Relaxed structures from a DFT study of interstitial Au in CaF2 (Fm-3m)

They can include metastable forms and reference structures, such as a clean host or a free molecule. Learned potentials proposed many of the starting structures, and made any amorphous part.

A periodic cell (AuCa20F40, charge -1), relaxed in r2SCAN with forces of up to 0.20 eV/Å left:
61
Lattice="-2.7192 5.4383 8.1575 8.1575 5.4383 2.7192 -8.1575 5.4383 -2.7192" pbc="T T T"
F -6.782 6.73 -1.34
F -4.113 6.784 -1.321
F -3.946 4.186 -1.248
Ca 0.069 5.382 0.05
Ca -2.731 8.13 0.032
Ca -2.685 2.774 0.09
Ca -5.425 5.33 0.064
F 1.991 6.194 0.731
F -1.191 6.9 1.276
F -6.728 6.629 1.383
F -4.013 6.792 1.405
F -4.191 9.49 1.372
F -1.5 9.604 1.359
F 1.257 9.619 1.374
F 1.458 3.88 1.495
F -4.009 4.126 1.462
F -1.308 4.093 1.47
F -7.183 9.002 1.901
Ca 3.116 5.55 2.541
Ca 8.113 5.464 2.745
F 2.592 7.947 2.666
Ca -0.102 8.445 2.738
Ca 0.057 2.664 2.788
Ca -2.675 5.478 2.778
Ca -5.421 8.074 2.808
Ca -2.741 10.907 2.808
Au 0.667 5.966 3.435
F -1.68 7.194 3.858
F -4.133 6.741 4.142
F 6.831 6.819 4.121
F -4.073 9.504 4.111
F -4.124 12.222 4.104
F -1.383 12.342 4.055
F 4.211 6.761 4.174
F 1.257 9.513 4.213
F -1.391 9.708 4.176
F -1.568 4.251 4.339
F -6.707 9.437 4.37
Ca 2.695 8.113 5.313
Ca -2.74 8.197 5.5
Ca -5.394 10.903 5.504
Ca -2.791 13.577 5.466
Ca -0.018 10.922 5.555
Ca -0.062 5.123 5.877
F -1.591 12.095 6.621
F -1.346 6.718 6.803
F 1.371 6.736 6.769
F 4.014 9.44 6.756
F 1.36 9.451 6.808
F -4.161 12.261 6.835
F -3.953 6.847 6.857
F -1.339 9.412 6.869
F -4.039 9.551 6.865
F 1.315 12.224 6.863
F -1.424 14.717 7.049
Ca 2.76 10.803 8.095
Ca 0.018 8.108 8.186
Ca 0.108 13.593 8.464
F 1.477 9.444 9.466
F 4.087 9.546 9.536
F 1.763 12.268 9.468

A periodic cell (AuCa39F78, charge -1), relaxed in r2SCAN with forces of up to 0.16 eV/Å left:
118
Lattice="-8.1575 5.4383 8.1575 -8.1575 -8.1575 5.4383 8.1575 5.4383 8.1575" pbc="T T T"
F -1.377 -1.354 1.35
Ca -2.736 -0.016 2.729
F -4.094 -4.092 4.046
F -4.079 -1.379 4.003
F -1.364 -1.349 4.043
F 1.395 1.352 4.044
F -1.366 1.349 4.062
F -4.068 1.355 4.132
Ca -5.455 -5.503 5.378
Ca 0.09 0.022 5.36
Ca -2.701 -2.77 5.502
Ca -5.418 -0.017 5.451
Ca -2.72 2.722 5.463
Ca 2.72 2.707 5.457
F -1.148 -1.376 6.596
F -4.031 -1.319 6.592
F -6.898 -4.197 6.705
F -4.17 -4.175 6.673
F -6.783 -1.422 6.723
F -1.24 1.396 6.706
F -6.803 -6.847 6.782
F 1.392 1.375 6.811
F -6.779 4.053 6.836
F -4.081 4.068 6.822
F -1.369 4.076 6.822
F 1.366 4.103 6.8
F 4.104 4.117 6.776
F -6.745 1.318 6.868
F -3.983 1.362 6.901
Ca -2.417 -0.122 7.915
Ca -5.538 -2.966 8.012
Ca -8.189 -5.483 8.15
F -2.59 -2.738 8.195
Ca -8.152 -0.048 8.186
Ca -5.419 2.701 8.223
Ca 0.012 2.743 8.164
F -7.047 -1.621 9.332
Au -4.428 -1 9.427
F -6.849 -4.201 9.507
F -4.181 -4.18 9.542
F -9.535 -4.097 9.521
F -9.556 1.369 9.499
F -1.421 1.395 9.454
F 1.333 1.377 9.518
F -6.802 4.049 9.532
F -1.327 4.091 9.532
F 1.374 4.093 9.506
F 4.079 4.084 9.474
F -4.039 4.186 9.514
F -9.6 -1.355 9.551
F -1.182 -1.267 9.56
F -6.914 1.282 9.659
F -4.319 1.697 9.882
Ca -2.641 -2.769 10.742
Ca -8.181 -2.749 10.868
Ca -10.894 0.008 10.873
Ca 0.009 0.026 10.894
Ca -8.214 2.749 10.884
Ca 2.728 2.729 10.865
Ca -2.696 2.776 10.911
Ca 0.011 5.45 10.887
Ca -5.397 5.451 10.865
Ca -5.549 0.338 11.307
F -12.241 -1.384 12.227
F -9.527 -1.368 12.246
F -1.375 -1.375 12.241
F -6.841 -1.31 12.227
F -9.548 1.34 12.205
F -1.351 1.362 12.228
F 1.37 1.37 12.223
F -6.754 4.107 12.228
F 1.361 4.073 12.21
F -4.052 6.799 12.24
F -1.334 6.776 12.25
F -4.069 4.12 12.272
F -1.341 4.093 12.259
F 1.381 6.781 12.262
F -4.12 -1.257 12.363
F -4.029 1.49 12.473
F -6.94 1.551 12.464
Ca -10.871 -2.698 13.611
Ca -5.417 -2.702 13.582
Ca -8.182 -0.041 13.628
Ca -2.696 -0.004 13.638
Ca -0.017 2.721 13.579
Ca -2.702 5.466 13.6
Ca -5.432 2.816 13.733
Ca 0.055 8.099 13.655
F -9.449 1.25 14.866
F -9.519 -1.382 14.987
F -6.784 -1.362 14.958
F -4.075 -1.356 15.017
F -1.361 -1.382 14.955
F -12.227 -1.323 14.952
F -6.78 1.359 15.037
F -4.081 1.371 15.049
F -1.378 1.364 14.973
F -6.764 4.124 15.005
F -4.041 4.122 15.004
F -1.352 4.066 14.963
F -4.063 6.811 14.961
F -1.333 6.776 14.974
F -1.335 9.491 14.969
Ca -10.87 0.129 16.322
Ca -8.261 2.671 16.331
Ca -2.72 2.726 16.348
Ca -2.717 8.166 16.296
Ca -0.012 10.851 16.305
Ca -5.436 0.005 16.352
Ca -5.438 5.448 16.352
F -6.777 1.34 17.72
F -4.069 1.353 17.718
F -6.759 4.076 17.693
F -4.097 4.077 17.69
F -4.093 6.812 17.667
F -9.391 1.216 17.786
Ca -5.446 2.699 19.035
F -6.823 4.054 20.379

A periodic cell (AuCa39F78, charge -1), relaxed in r2SCAN with forces of up to 0.15 eV/Å left:
118
Lattice="-8.1575 5.4383 8.1575 -8.1575 -8.1575 5.4383 8.1575 5.4383 8.1575" pbc="T T T"
F -1.38 -1.335 1.361
Ca -2.727 0.001 2.747
F -4.072 -1.366 4.047
F -4.097 -4.082 4.055
F -1.365 -1.335 4.071
F -4.06 1.373 4.139
F -1.353 1.376 4.072
F 1.392 1.376 4.053
Ca -5.461 -5.497 5.371
Ca -5.424 -0.007 5.43
Ca 0.061 0.051 5.389
Ca 2.736 2.733 5.444
Ca -2.706 2.727 5.463
Ca -2.702 -2.741 5.557
F -6.883 -4.167 6.702
F -4.167 -4.196 6.67
F -6.815 -1.397 6.694
F -4.126 -1.334 6.663
F -1.21 -1.289 6.653
F -6.795 -6.827 6.784
F -1.294 1.396 6.761
F 1.387 1.394 6.803
F -6.762 4.058 6.83
F -4.064 4.07 6.813
F -1.34 4.09 6.801
F 1.387 4.124 6.787
F 4.153 4.158 6.795
F -6.749 1.319 6.852
F -4.02 1.353 6.865
Ca -5.499 -2.887 7.967
Ca -2.561 -0.097 8.03
F -2.595 -2.765 8.134
Ca -8.171 -5.456 8.152
Ca -8.16 -0.027 8.166
Ca -5.415 2.706 8.199
Ca 0.016 2.742 8.155
Ca -8.156 5.423 8.167
F -7.014 -1.541 9.31
F -6.804 -4.151 9.48
F -4.099 -4.238 9.547
F -9.513 -4.076 9.517
F -9.591 -1.331 9.536
F -9.539 1.382 9.503
F -1.377 1.372 9.482
F 1.353 1.38 9.517
F -6.802 4.065 9.531
F -4.058 4.139 9.515
F -1.339 4.079 9.513
F 1.374 4.098 9.496
F 4.08 4.093 9.495
F -1.175 -1.317 9.572
F -6.878 1.354 9.614
Au -4.334 -1.288 9.728
F -4.168 1.544 9.68
Ca -2.48 -2.918 10.768
Ca -8.149 -2.712 10.841
Ca -10.892 0.021 10.883
Ca 0.005 0.016 10.884
Ca 2.735 2.735 10.872
Ca -8.226 2.774 10.894
Ca -2.703 2.755 10.883
Ca 0.008 5.443 10.866
Ca -5.402 5.46 10.867
Ca -5.563 0.392 11.228
F -12.248 -1.379 12.22
F -9.543 -1.363 12.23
F -6.87 -1.271 12.178
F -1.359 1.345 12.228
F -9.557 1.366 12.209
F 1.36 1.366 12.212
F -6.769 4.136 12.232
F -1.351 4.077 12.233
F 1.358 4.075 12.196
F -4.051 6.782 12.228
F -1.325 6.757 12.238
F 1.391 6.777 12.232
F -1.409 -1.418 12.255
F -4.071 4.13 12.257
F -4.044 1.545 12.398
F -6.947 1.569 12.441
F -4.255 -1.095 12.512
Ca -10.868 -2.71 13.596
Ca -5.417 -2.678 13.584
Ca -8.177 -0.039 13.598
Ca -2.704 0.016 13.641
Ca -0.024 2.721 13.563
Ca -2.702 5.469 13.584
Ca 0.092 8.074 13.635
Ca -5.434 2.827 13.716
F -9.42 1.254 14.842
F -12.223 -1.354 14.933
F -6.785 -1.348 14.941
F -1.36 4.077 14.947
F -9.512 -1.386 14.963
F -1.347 -1.359 14.964
F -6.766 1.37 15.02
F -4.07 1.388 15.019
F -1.37 1.378 14.973
F -6.78 4.133 14.99
F -4.048 4.136 14.995
F -4.059 6.835 14.957
F -1.339 6.776 14.963
F -1.267 9.434 14.984
F -4.054 -1.354 15.068
Ca -5.425 0.017 16.337
Ca -10.854 0.102 16.287
Ca -8.249 2.696 16.29
Ca -2.71 2.739 16.339
Ca -5.439 5.461 16.341
Ca -2.714 8.166 16.314
F -9.322 1.172 17.717
F -6.75 1.347 17.711
F -4.049 1.365 17.704
F -6.75 4.081 17.681
F -4.088 4.089 17.682
F -4.082 6.816 17.665
Ca -5.439 2.705 19.026
F -6.835 4.052 20.376

A periodic cell (AuCa20F40, charge +2, atomic moments summing to 1 μB), relaxed in r2SCAN with forces of up to 0.23 eV/Å left:
61
Lattice="-2.7192 5.4383 8.1575 8.1575 5.4383 2.7192 -8.1575 5.4383 -2.7192" pbc="T T T"
F -6.796 6.79 -1.326
Ca -5.413 5.411 -0.054
Ca -2.718 2.716 -0.019
Ca -2.72 8.152 -0.02
F -4.08 4.075 1.304
F -1.386 4.105 1.299
F 1.398 4.099 1.285
F -4.109 6.779 1.309
F -1.379 6.818 1.33
F -1.372 9.546 1.341
F 1.356 9.517 1.287
F 1.322 6.769 1.394
F 4.104 6.762 1.381
F -4.044 9.517 1.352
F -6.862 6.943 1.46
Ca 0.011 2.821 2.496
Ca 2.753 5.434 2.697
Ca -2.738 5.454 2.659
Ca 8.133 5.46 2.733
Ca -5.205 8.141 2.722
Au -8.157 8.154 2.7
Ca -0.031 8.205 2.671
Ca -2.723 10.886 2.69
F -9.453 9.364 3.939
F -6.847 9.379 3.945
F -1.396 4.164 4
F 1.374 4.171 4.001
F -1.383 6.892 4.028
F 1.374 6.897 4.021
F 1.361 9.589 4.037
F -4.081 12.216 4.036
F -4.041 6.776 4.087
F 4.093 6.788 4.059
F 6.803 6.816 4.104
F -4.076 9.529 4.084
F -1.385 9.575 4.075
F -1.309 12.366 4.174
Ca 0 5.666 5.314
Ca 2.744 8.16 5.378
Ca -5.434 10.86 5.431
Ca -2.954 13.604 5.398
Ca -2.742 8.147 5.463
Ca 0 10.641 5.523
F -6.804 9.49 6.733
F -1.359 6.719 6.801
F 1.387 6.731 6.763
F -4.079 6.794 6.813
F -1.372 9.412 6.818
F 1.382 9.415 6.809
F -4.092 9.519 6.778
F 4.043 9.532 6.751
F -1.375 12.135 6.838
F 1.397 12.141 6.839
F -6.786 12.198 6.777
F -4.113 12.229 6.768
Ca -2.757 10.87 8.143
Ca 0.032 8.1 8.168
Ca 2.741 10.85 8.178
Ca -0.012 13.487 8.34
F 1.38 9.49 9.509
F 4.109 9.528 9.531

A periodic cell (AuCa20F40, charge +2, atomic moments summing to 1 μB), relaxed in r2SCAN:
61
Lattice="-2.7192 5.4383 8.1575 8.1575 5.4383 2.7192 -8.1575 5.4383 -2.7192" pbc="T T T"
F -4.088 6.777 -1.355
F -4.092 4.07 -1.349
F -6.806 6.784 -1.311
Ca -2.735 2.714 -0.004
Ca -5.423 5.421 -0.026
Ca -0.048 5.426 0.001
Ca -2.736 8.154 -0.003
F -4.095 4.088 1.342
F -1.407 4.104 1.332
F 1.366 4.095 1.34
F -1.402 6.802 1.35
F -1.382 9.527 1.349
F 1.336 9.523 1.305
F 4.088 4.066 1.363
F -4.154 6.8 1.351
F 1.319 6.775 1.375
F 4.093 6.763 1.382
F -4.074 9.525 1.352
F -6.947 6.947 1.484
Ca -0.039 2.767 2.491
Ca 2.735 5.442 2.713
Ca 8.109 5.447 2.742
Ca -2.757 5.455 2.689
Au -8.174 8.153 2.716
Ca -0.05 8.17 2.681
Ca -2.739 10.874 2.693
Ca -5.227 8.204 2.762
F -9.399 9.358 3.947
F -1.361 4.063 4.042
F 1.366 6.882 4.035
F 1.338 9.587 4.038
F -4.142 12.208 4.036
F 1.355 4.143 4.077
F -4.089 6.781 4.096
F -1.391 6.805 4.065
F 4.071 6.801 4.071
F 6.779 6.799 4.063
F -6.774 9.518 4.078
F -4.047 9.538 4.115
F -1.399 9.479 4.073
F -1.416 12.228 4.075
Ca 0.042 5.676 5.392
Ca 2.723 8.181 5.397
Ca -2.965 13.541 5.386
Ca -2.756 8.126 5.474
Ca -0.073 10.632 5.477
Ca -5.447 10.872 5.458
F -1.37 6.718 6.833
F -4.094 6.779 6.809
F 1.366 6.827 6.799
F -1.397 9.424 6.837
F -4.103 9.506 6.8
F 1.356 9.501 6.806
F 4.055 9.53 6.774
F -4.115 12.222 6.801
F -1.388 12.163 6.796
F 1.326 12.246 6.829
Ca 0.017 8.136 8.192
Ca 2.721 10.854 8.179
Ca 0.008 13.539 8.383
F 4.121 9.508 9.519

A periodic cell (AuCa39F78, charge +3), relaxed in r2SCAN:
118
Lattice="-8.1575 5.4383 8.1575 -8.1575 -8.1575 5.4383 8.1575 5.4383 8.1575" pbc="T T T"
F -1.4 -1.312 1.32
Ca -2.701 0.239 2.715
F -3.982 -4.022 4.02
F -3.978 -1.419 4.018
F -1.399 -1.318 4.123
F 1.388 1.318 4.085
F -4.079 1.37 4.089
F -1.325 1.409 4.083
Ca -5.431 -5.435 5.415
Ca -5.432 -0.025 5.437
Ca 2.706 2.738 5.446
Ca -2.682 2.758 5.423
Ca -0.056 0.078 5.505
Ca -2.702 -2.715 5.678
F -6.771 -6.868 6.774
F -6.778 -4.108 6.783
F -4.08 -4.087 6.813
F -6.808 -1.384 6.789
F -4.086 -1.344 6.816
F -4.032 1.348 6.754
F -1.373 1.39 6.818
F 1.352 1.388 6.811
F -6.771 4.086 6.844
F -4.033 4.1 6.765
F -1.341 4.086 6.805
F 1.38 4.109 6.816
F 4.078 4.091 6.789
F -1.335 -1.332 6.851
F -6.769 1.336 6.868
Ca -5.308 2.717 7.979
Ca -8.117 -5.421 8.148
Ca -8.215 -0.076 8.092
Ca -5.452 -2.733 8.152
Ca -2.709 0.02 8.177
Ca -0.011 2.741 8.165
Ca -2.706 5.42 8.18
Ca 2.727 5.437 8.184
F -9.474 -4.078 9.519
F -6.779 -4.075 9.52
F -4.07 -4.077 9.519
F -9.482 -1.409 9.517
F -4.037 -1.39 9.498
F -1.341 -1.355 9.509
F -6.769 -1.312 9.514
F -9.559 1.317 9.472
F -4.186 1.358 9.511
F -1.399 1.376 9.523
F 1.364 1.363 9.507
F -6.864 4.039 9.479
F -4.186 4.086 9.516
F -1.397 4.072 9.534
F 1.363 4.088 9.523
F -6.866 1.325 9.558
F 4.18 4.018 9.575
Ca -2.682 -2.734 10.838
Ca -8.116 -2.735 10.891
Ca -10.86 -0.241 10.886
Ca -5.307 -0.175 10.883
Ca -0.012 0.008 10.855
Ca -10.55 2.718 10.878
Au -7.018 2.722 10.877
Ca -2.753 2.719 10.879
Ca 2.588 2.719 10.877
Ca -0.011 5.431 10.899
Ca -5.309 5.617 10.875
F -4.03 -1.403 12.248
F -1.372 -1.338 12.208
F -4.187 1.356 12.244
F -1.398 1.367 12.221
F 1.362 1.351 12.235
F -6.866 4.118 12.196
F -4.186 4.084 12.243
F -1.398 4.063 12.232
F 1.363 4.076 12.245
F -1.34 6.795 12.245
F -12.244 -1.382 12.255
F -9.491 -1.413 12.265
F -6.769 -1.287 12.264
F -9.563 1.311 12.282
F -6.866 1.401 12.272
F -4.036 6.832 12.259
F 1.379 6.782 12.267
Ca -0.056 -2.652 13.518
Ca -2.706 0.019 13.578
Ca -0.011 2.698 13.59
Ca -2.706 5.42 13.579
Ca 0.04 8.145 13.582
Ca -8.215 -0.068 13.676
Ca -5.31 2.722 13.775
F -12.188 -1.314 14.946
F -4.087 -1.339 14.943
F -1.333 -1.309 14.928
F -6.771 1.355 14.915
F -1.373 4.049 14.936
F -6.771 4.104 14.884
F -4.086 6.783 14.935
F -1.335 6.772 14.908
F -1.325 9.52 14.906
F -9.531 -1.38 14.989
F -6.806 -1.371 14.981
F -4.034 1.338 14.99
F -9.481 1.357 15.007
F -1.341 1.352 14.955
F -4.032 4.09 15.002
Ca -2.703 8.154 16.076
Ca -5.453 -0.007 16.333
Ca -8.117 2.732 16.333
Ca -2.682 2.68 16.334
Ca -5.431 5.463 16.318
Ca -10.84 0.017 16.356
F -6.779 4.096 17.647
F -9.474 1.36 17.677
F -6.78 1.36 17.675
F -4.073 1.359 17.678
F -4.079 4.067 17.664
F -3.981 6.857 17.736
Ca -5.453 2.726 19.02
F -6.805 4.093 20.367

A periodic cell (AuCa39F78, charge +1), relaxed in r2SCAN:
118
Lattice="-8.1575 5.4383 8.1575 -8.1575 -8.1575 5.4383 8.1575 5.4383 8.1575" pbc="T T T"
F -1.357 -1.365 1.358
Ca -2.699 -0.024 2.702
F -4.045 1.323 4.048
F -4.075 -4.08 4.078
F -4.072 -1.386 4.075
F -1.359 -1.364 4.081
F -1.333 1.35 4.071
F 1.363 1.362 4.079
Ca -5.439 -5.418 5.448
Ca -2.709 -2.734 5.44
Ca -5.439 -0.178 5.443
Ca 0.018 -0.014 5.434
Au -5.438 2.719 5.439
Ca -2.539 2.718 5.439
Ca 2.72 2.718 5.438
F -6.796 -6.793 6.796
F -6.794 -4.077 6.799
F -4.082 -4.076 6.802
F -6.807 -1.385 6.81
F -4.071 -1.384 6.809
F -1.361 -1.357 6.795
F -6.831 1.325 6.833
F -4.045 1.327 6.835
F -1.333 1.349 6.805
F 1.362 1.36 6.794
F -6.832 4.112 6.83
F -4.043 4.112 6.829
F -1.333 4.085 6.808
F 1.362 4.073 6.796
F 4.076 4.074 6.798
Ca -8.14 -5.436 8.145
Ca 2.719 5.414 8.145
Ca -5.439 -2.732 8.18
Ca -8.177 -0.019 8.181
Ca -2.7 -0.019 8.181
Ca 0.017 2.714 8.17
Ca -5.438 2.721 8.335
F -9.489 -4.071 9.508
F -6.796 -4.081 9.522
F -4.081 -4.08 9.521
F -9.52 -1.364 9.523
F -6.795 -1.358 9.522
F -4.082 -1.357 9.522
F -1.357 -1.363 9.521
F -9.518 1.36 9.519
F -6.806 1.353 9.543
F -4.072 1.352 9.542
F -1.36 1.361 9.521
F 1.364 1.355 9.512
F -6.805 4.089 9.54
F -4.071 4.09 9.542
F -1.362 4.073 9.513
F 1.361 4.072 9.521
F 4.078 4.073 9.519
Ca -8.14 -2.708 10.881
Ca -2.737 -2.708 10.881
Ca -10.866 0.013 10.876
Ca -5.439 -0.012 10.899
Ca -0.01 0.014 10.875
Ca -8.168 2.719 10.891
Ca -2.709 2.719 10.891
Ca 2.72 2.697 10.866
Ca -0.02 5.415 10.859
Ca -5.438 5.459 10.888
F -9.516 -1.357 12.233
F -6.796 -1.363 12.241
F -4.082 -1.364 12.239
F -1.36 -1.357 12.234
F -12.23 -1.336 12.242
F -9.518 1.36 12.238
F -6.8 1.359 12.236
F -4.076 1.358 12.239
F -1.36 1.358 12.236
F 1.357 1.359 12.237
F -6.794 4.08 12.233
F -4.081 4.08 12.233
F -1.36 4.074 12.239
F 1.354 4.054 12.229
F -4.081 6.8 12.236
F -1.386 6.789 12.227
F 1.324 6.764 12.205
Ca -10.856 -2.697 13.614
Ca -0.019 -2.697 13.614
Ca -8.168 -0.001 13.582
Ca -2.709 -0.003 13.582
Ca -5.438 2.729 13.575
Ca -0.01 2.704 13.597
Ca -2.736 5.425 13.591
Ca -0.18 8.156 13.596
F -6.805 -1.372 14.93
F -4.071 -1.372 14.933
F -6.804 1.366 14.931
F -4.07 1.365 14.93
F -6.796 4.075 14.949
F -4.08 6.797 14.949
F -12.238 -1.355 14.95
F -9.515 -1.356 14.96
F -1.361 -1.357 14.958
F -9.517 1.356 14.951
F -1.359 1.355 14.953
F -4.08 4.074 14.951
F -1.355 4.08 14.951
F -1.386 6.788 14.965
F -1.386 9.524 14.965
Ca -5.438 -0.003 16.137
Ca -10.894 0.004 16.303
Ca -8.177 2.737 16.291
Ca -2.698 2.736 16.292
Ca -5.437 5.45 16.291
Ca -2.736 8.152 16.327
F -6.83 1.391 17.637
F -4.043 1.391 17.641
F -9.543 1.369 17.668
F -6.805 4.102 17.663
F -4.069 4.102 17.661
F -4.082 6.795 17.672
Ca -5.438 2.895 19.029
F -6.804 4.102 20.397

A periodic cell (AuCa39F78, atomic moments summing to 0.8 μB), relaxed in r2SCAN:
118
Lattice="-8.1575 5.4383 8.1575 -8.1575 -8.1575 5.4383 8.1575 5.4383 8.1575" pbc="T T T"
F -1.348 -1.379 1.349
Ca -2.686 -0.039 2.687
F -3.974 1.255 3.976
F -4.078 -4.08 4.078
F -4.07 -1.402 4.072
F -1.352 -1.368 4.076
F -1.314 1.348 4.075
F 1.372 1.359 4.08
Ca -5.439 -5.43 5.442
Ca -2.721 -2.728 5.435
Ca -5.439 -0.124 5.442
Ca 0.013 0 5.436
Au -5.437 2.72 5.438
Ca -2.598 2.718 5.439
Ca 2.72 2.719 5.438
F -6.797 -6.794 6.805
F -6.797 -4.092 6.797
F -4.081 -4.089 6.8
F -6.807 -1.408 6.81
F -4.072 -1.406 6.809
F -1.37 -1.347 6.781
F -1.317 1.353 6.808
F 1.37 1.362 6.798
F -1.316 4.088 6.804
F 1.37 4.077 6.796
F 4.069 4.077 6.798
F -6.899 1.252 6.901
F -3.977 1.253 6.903
F -6.903 4.182 6.898
F -3.971 4.183 6.898
Ca 2.719 5.432 8.147
Ca -8.145 -5.436 8.159
Ca -5.439 -2.732 8.166
Ca -8.19 -0.033 8.197
Ca -2.687 -0.034 8.197
Ca 0.012 2.715 8.157
Ca -5.439 2.72 8.276
F -9.472 -4.075 9.507
F -6.787 -4.081 9.518
F -4.086 -4.08 9.518
F -9.528 -1.373 9.538
F -6.796 -1.367 9.522
F -4.082 -1.366 9.521
F -1.349 -1.372 9.535
F -9.526 1.356 9.524
F -1.352 1.357 9.526
F 1.362 1.369 9.515
F -1.37 4.06 9.504
F 1.361 4.074 9.513
F 4.078 4.075 9.51
F -6.808 1.351 9.557
F -4.071 1.351 9.556
F -6.804 4.086 9.559
F -4.074 4.087 9.562
Ca -0.033 5.4 10.844
Ca -8.145 -2.721 10.881
Ca -2.732 -2.72 10.88
Ca -10.877 0.009 10.881
Ca -5.44 -0.003 10.887
Ca 0 0.009 10.88
Ca -8.158 2.715 10.886
Ca -2.72 2.714 10.886
Ca 2.719 2.71 10.872
Ca -5.438 5.443 10.888
F 1.253 6.694 12.136
F -9.509 -1.351 12.237
F -6.799 -1.361 12.228
F -4.08 -1.362 12.226
F -1.368 -1.351 12.239
F -12.229 -1.319 12.244
F -9.52 1.36 12.238
F -6.801 1.36 12.236
F -4.078 1.358 12.238
F -1.359 1.359 12.236
F 1.358 1.36 12.236
F 1.352 4.037 12.227
F -6.798 4.08 12.247
F -4.079 4.079 12.247
F -1.368 4.07 12.235
F -4.087 6.799 12.236
F -1.402 6.787 12.231
Ca -10.843 -2.682 13.629
Ca -0.033 -2.682 13.628
Ca -8.157 0.005 13.587
Ca -2.721 0.004 13.587
Ca -5.438 2.722 13.585
Ca 0 2.709 13.592
Ca -2.731 5.439 13.592
Ca -0.119 8.158 13.595
F -6.803 -1.368 14.911
F -4.074 -1.369 14.914
F -9.526 1.362 14.947
F -6.806 1.368 14.917
F -4.07 1.369 14.916
F -1.353 1.361 14.949
F -6.797 4.085 14.95
F -1.347 4.091 14.937
F -12.238 -1.356 14.959
F -9.506 -1.341 14.97
F -1.37 -1.342 14.967
F -4.08 4.085 14.951
F -4.086 6.799 14.951
F -1.402 6.794 14.966
F -1.402 9.528 14.959
Ca -5.438 -0.001 16.197
Ca -10.888 0.003 16.316
Ca -8.19 2.753 16.276
Ca -2.686 2.753 16.277
Ca -5.438 5.451 16.305
Ca -2.731 8.154 16.313
F -6.9 1.465 17.569
F -3.977 1.468 17.571
F -9.558 1.366 17.665
F -6.805 4.126 17.663
F -4.071 4.128 17.661
F -4.08 6.809 17.673
Ca -5.438 2.844 19.029
F -6.808 4.119 20.4

A periodic cell (AuCa39F78, charge +2, atomic moments summing to 1 μB), relaxed in r2SCAN:
118
Lattice="-8.1575 5.4383 8.1575 -8.1575 -8.1575 5.4383 8.1575 5.4383 8.1575" pbc="T T T"
F -1.424 -1.308 1.314
Ca -2.712 0.247 2.716
F -3.99 -4.017 4.024
F -3.985 -1.42 4.017
F -1.425 -1.312 4.134
F -4.09 1.374 4.09
F -1.343 1.408 4.091
F 1.36 1.36 4.08
Ca -5.443 -5.435 5.436
Ca -5.443 -0.006 5.438
Ca 2.695 2.725 5.433
Ca -2.707 2.754 5.445
Ca -0.035 0.053 5.495
Ca -2.713 -2.716 5.692
F -6.788 -6.791 6.79
F -6.79 -4.077 6.788
F -4.093 -4.088 6.819
F -6.807 -1.369 6.792
F -4.098 -1.34 6.815
F -6.788 1.348 6.794
F -4.063 1.357 6.777
F -1.376 1.378 6.813
F 1.355 1.371 6.812
F -6.8 4.076 6.801
F -4.066 4.092 6.789
F -1.357 4.077 6.811
F 1.368 4.076 6.813
F 4.064 4.089 6.788
F -1.35 -1.338 6.855
Ca -8.193 -0.053 8.11
Ca -5.38 2.717 8.051
Ca -8.134 -5.411 8.15
Ca -5.464 -2.724 8.168
Ca -2.719 0.029 8.184
Ca -0.014 2.727 8.162
Ca -2.718 5.412 8.19
Ca 2.714 5.436 8.168
F -6.8 1.272 9.43
F -6.798 4.172 9.433
F -9.505 -4.079 9.52
F -6.794 -4.079 9.521
F -4.083 -4.078 9.521
F -9.5 -1.409 9.514
F -6.797 -1.361 9.524
F -4.067 -1.372 9.505
F -1.358 -1.351 9.521
F -9.585 1.308 9.469
F -4.128 1.36 9.52
F -1.373 1.369 9.526
F 1.368 1.357 9.511
F -4.13 4.077 9.525
F -1.371 4.071 9.531
F 1.366 4.085 9.521
F 4.174 4.014 9.578
Ca -2.708 -2.716 10.845
Ca -8.134 -2.749 10.891
Ca -10.871 -0.251 10.888
Ca -5.379 -0.111 10.883
Ca -0.013 0.001 10.87
Ca -10.534 2.717 10.881
Au -7.164 2.72 10.88
Ca -2.741 2.718 10.88
Ca 2.584 2.718 10.88
Ca -0.015 5.437 10.89
Ca -5.38 5.549 10.878
F -4.061 -1.385 12.242
F -1.376 -1.346 12.222
F -4.13 1.36 12.24
F -1.373 1.366 12.228
F 1.365 1.354 12.241
F -4.131 4.076 12.241
F -1.375 4.067 12.234
F 1.367 4.08 12.244
F -1.358 6.789 12.24
F 1.368 6.786 12.238
F -12.256 -1.38 12.261
F -9.505 -1.414 12.263
F -6.789 -1.367 12.254
F -9.591 1.303 12.296
F -6.802 1.267 12.325
F -6.804 4.165 12.331
F -4.067 6.81 12.254
Ca -0.035 -2.667 13.546
Ca -2.719 0.024 13.572
Ca -0.014 2.711 13.598
Ca -2.719 5.41 13.575
Ca 0.022 8.147 13.571
Ca -8.193 -0.054 13.655
Ca -5.381 2.72 13.711
F -4.099 -1.343 14.941
F -1.348 -1.308 14.935
F -1.375 4.06 14.945
F -4.096 6.779 14.941
F -1.349 6.775 14.91
F -1.342 9.526 14.909
F -9.536 -1.374 14.981
F -6.805 -1.37 14.97
F -12.218 -1.336 14.955
F -4.065 1.346 14.972
F -9.5 1.35 15.009
F -6.798 1.36 14.963
F -1.357 1.36 14.952
F -6.79 4.092 14.965
F -4.063 4.08 14.983
Ca -2.714 8.154 16.069
Ca -5.462 0.009 16.325
Ca -8.134 2.73 16.349
Ca -2.707 2.683 16.316
Ca -5.441 5.444 16.321
Ca -10.866 -0.003 16.355
F -9.508 1.359 17.678
F -6.794 1.36 17.677
F -4.083 1.36 17.681
F -6.788 4.09 17.682
F -4.09 4.063 17.666
F -3.988 6.858 17.743
Ca -5.462 2.71 19.032
F -6.804 4.09 20.385
